Task: estimate the GGA-PBE result for a two-dimensional (2D) nanosheet of GePb₃Se₄.
Answer: calculated smallest direct gap 0.935 eV

Q: What does SevenNet-l3i5 (machine-learned potential) give for TiSi4C5 (R3m)?
A: The lowest optical phonon at the zone centre (negative if imaginary) is 72.32 cm⁻¹.

Q: What does LDA give for BiBr₈Nb (C2/m, monoclinic)?
A: The volume is 28.0 Å³/atom.

Q: What does SCAN give for ordered ZnS₀.₂₅Se₀.₅Te₀.₂₅ (Amm2, orthorhombic) (remark: doubtful: it includes the strain energy of another functional's geometry)?
A: The formation energy is -0.71 eV/atom.

Q: What does GGA-PBEsol give for LaLiO₇V₂ (I4̄m2, tetragonal) (uniaxial [110] strain of +3%) (remark: doubtful: the gap is so narrow that the bands may be inverted)?
A: The mean electron effective mass is 0.36 m_e.

Q: What does GGA-PBEsol give for HfNbO₈Ti₂ (Cm, monoclinic) ((100)-plane biaxial strain: +1.6%, cell clamped out of plane)?
A: The energy relative to the unstrained cell is 8.508 meV/atom and the mean in-plane stress, positive in tension is 6.391 GPa.

Task: estimate the LDA result for ordered Ge₀.₃₇₅Si₀.₆₂₅ (Cmm2, orthorhombic).
Answer: calculated smallest direct gap 0.330 eV

Task: estimate the PET-OMAD-S (machine-learned potential) result for Ge₉Pb (C2, monoclinic).
Answer: volume 19.7 Å³/atom

Task: estimate the GGA-PBE result for Sn2GeSi (P-4m2) (+1% uniaxial strain along [110]).
Answer: energy relative to the unstrained cell 0.476 meV/atom and uniaxial stress, positive in tension 0.606 GPa

Task: estimate the GGA-PBEsol result for O₄V₃ (Fd3̄m, cubic) (biaxial ε∥ = -1.2%, (001) plane).
Answer: net magnetic moment 0.93 μB/atom

Task: estimate the HSEsol result for a sheet of Hf3SnS8.
Answer: calculated smallest direct gap 0.844 eV

Q: What does optB88-vdW give for CuAlTe₂ (copper aluminium ditelluride) (R3̄m, rhombohedral) (remark: doubtful: it includes the strain energy of another functional's geometry)?
A: The formation energy is -0.18 eV/atom.

Task: estimate the r²SCAN result for F₇K₃Mn₂O₂ (C2/c, monoclinic).
Answer: net magnetic moment 0.43 μB/atom

Q: What does PET-OMAD-S (machine-learned potential) give for zinc-blende gallium mononitride (biaxial ε∥ = +2%, (110) plane)?
A: The volume is 11.7 Å³/atom.
Experimentally, unstrained GaN (P63mc) has a volume of 11.52 Å³/atom (diffraction).

Task: estimate the GGA-PBE result for ScTa₂V (Pmm2, orthorhombic).
Answer: volume 18.2 Å³/atom

Task: estimate the GGA-PBE result for Na2GeO3 (Cmc21).
Answer: mean electron effective mass 0.43 m_e

Q: What does r²SCAN give for MoIr (R-3m) (+3% biaxial strain in the (0001) plane)?
A: The volume is 15.5 Å³/atom.
Experiment gives unstrained MoIr (Pmma) a volume of 14.64 Å³/atom (diffraction).

Q: What does PET-OMAD-S (machine-learned potential) give for InO₂W (R3̄m, rhombohedral)?
A: The volume is 13.5 Å³/atom.

Q: What does GGA-PBEsol give for CdS₂SeZn₂ (I4̄m2, tetragonal) (uniaxial [100] strain of +2%)?
A: The lowest optical phonon at the zone centre (negative if imaginary) is 60.54 cm⁻¹.

Task: estimate the GGA-PBEsol result for a two-dimensional (2D) nanosheet of SSeZr.
Answer: lattice constant a 3.685 Å, mean distance to the nearest neighbour 2.590 Å and height between the outermost atoms 3.027 Å

Q: What does GGA-PBE give for CdSe₂Sn (P4mm, tetragonal) (remark: doubtful: it includes the strain energy of another functional's geometry)?
A: The formation energy is -0.23 eV/atom.

Q: What does rigid-ion Morse (force field) give for theta-Al2O3 (C2/m) (-1.6% uniaxial strain along [010])?
A: The volume is 8.9 Å³/atom.
As measured, unstrained Al2O3 (C2/m) has a volume of 9.37 Å³/atom (diffraction).

Q: What does PET-OMat-S (machine-learned potential) give for CoAl (R-3m) (-0.5% biaxial strain in the (0001) plane)?
A: The energy relative to the unstrained cell is 0.582 meV/atom and the mean in-plane stress, positive in tension is -1.443 GPa.

Q: What does PET-MAD-S 1.6 (machine-learned potential) give for RbCl (rubidium chloride) (P6₃/mmc, hexagonal)?
A: The volume is 44.6 Å³/atom.
In experiments on RbCl (Fm-3m), the volume is 35.60 Å³/atom (diffraction).

Q: What does GLLB-SC give for a two-dimensional (2D) nanosheet of S₂SnZn?
A: The calculated smallest direct gap is 3.351 eV.

Task: estimate the PBE+D3 result for Li2SrSnS4 (I-42m) (at 1 GPa).
Answer: hole mass (harmonic mean over directions) 0.772 m_e

Q: What does GGA-PBEsol give for YO (F-43m) (-1% biaxial strain in the (110) plane)?
A: The density is 4.978 g/cm³, the mean distance to the nearest neighbour is 2.247 Å, the shortest distance from O to its first shell of neighbours is 2.247 Å, the longest distance from O to its first shell of neighbours is 2.250 Å and the strain normal to the (110) plane is 0.870 %.

Q: What does GGA-PBEsol give for NiAs-type molybdenum mononitride (P6₃/mmc, hexagonal) (uniaxial [0001] strain of -4.5%)?
A: The volume is 9.7 Å³/atom.
As measured, unstrained MoN (P63mc) has a volume of 10.01 Å³/atom (diffraction).

Task: estimate the GGA-PBEsol result for CoNi₂Pt (Pmmm, orthorhombic).
Answer: density of states within about 0.2 eV of the Fermi level 1.226 states/eV per atom, mean Fermi velocity 2.597 10⁵ m/s, spin polarisation near the Fermi level -65.94 %, largest spin moment on one atom 1.794 μB, Drude plasma energy (mean over directions) 5.862 eV and resistivity times mean free path, ρλ (mean over directions) 6.492 10⁻¹⁶ Ω m²

Q: What does GGA-PBEsol give for Re3Fe3Ni2 (Amm2)?
A: The density of states within about 0.2 eV of the Fermi level is 0.904 states/eV per atom, the spin polarisation near the Fermi level is 35.27 % and the largest spin moment on one atom is 1.599 μB.

Q: What does LDA give for cubic strontium titanium trioxide (Pm3̄m, cubic) (relaxed from Pm-3m)?
A: The calculated smallest direct gap is 2.135 eV.
In experiments on it, the smallest direct gap is 3.75 eV (perovskite, ellipsometry).

Task: estimate the RPBE result for H₆LiSrTi (F4̄3m, cubic).
Answer: largest spin moment on one atom 0.717 μB